Formula, Symmetry, Case, Method, Result, experiment
ZnNa₂Br₄, Cmmm, -, DFT-PBEsol, atomic volume 27.8 Å³ per atom, ZnNa2Br4 (Pnma): volume 29.81 Å³/atom (diffraction)
Ni₂RuCo, Pm, -, PET-OMat-S (machine-learned potential), formation energy per atom 0.10 eV/atom, -
CSe₂ (carbon diselenide), P4₂/mnm, "P = 3 GPa, initial space group P42/mnm", HSE06+D3, atomic volume 24.8 Å³ per atom, -
Ni₂Rh₇, P-31m, -, DFT-HSE06, atomic volume 13.3 Å³ per atom, -